Calculated properties

According to HSE06, MgCd4S2Se3 (#44) has a theoretical minimum direct band gap of 1.970 eV.
According to r²SCAN, CsCuC2 (#131) (+1.5% uniaxial strain along [110]) has a theoretical minimum direct band gap of 1.812 eV.
At the HSE06 level, Li2LaYTe4 (P2/m) shows a theoretical minimum direct band gap of 1.669 eV.
According to HISS+SOC, B5N4P (Imm2) has a theoretical minimum direct band gap of 1.931 eV.
According to HSE06, HgSbOSe (#5) has a theoretical minimum direct band gap of 1.865 eV.
At the HSE06 level, Rb2MgGeTe4 (I-42m) shows a theoretical minimum direct band gap of 1.744 eV.
According to optB88-vdW, aluminum antimonide (#136) (on the lattice of GaSb) has a theoretical minimum direct band gap of 1.075 eV. When unstrained AlSb (F-43m) is measured, the smallest direct gap is 2.3 eV.
At the r²SCAN level, Al5P4Sb (#160) shows a theoretical minimum direct band gap of 1.164 eV.
According to GW (G0W0@HSE06), BeZn4Se2Te3 (Cm) has a theoretical minimum direct band gap of 2.709 eV.
At the HSE06 level, Mg2SSe (P-4m2) shows a theoretical minimum direct band gap of 1.909 eV.
At the HSE06 level, half-Heusler HfPdSn (F-43m) (+2.4% biaxial strain in the (111) plane, other dimensions held) shows a theoretical minimum direct band gap of 1.637 eV.
According to B3LYP, Au2ZnSiSe2Te2 (#5) has a theoretical minimum direct band gap of 2.465 eV.
At the PBEsol level, NaAg2InCl6 (#146) (-4.5% biaxial strain in the (0001) plane) shows a theoretical minimum direct band gap of 1.452 eV.
According to PBEsol, strontium peroxide (#71) has a theoretical minimum direct band gap of 2.154 eV.
According to DD-r2SCANH, CsCdInBr2Cl4 (#5) (on the lattice of CsZnInBr2Cl4) has a theoretical minimum direct band gap of 6.464 eV.
At the LDA level, PbCdSnS3 (P3m1) (-1.5% biaxial strain in the (0001) plane) shows a theoretical minimum direct band gap of 0.458 eV.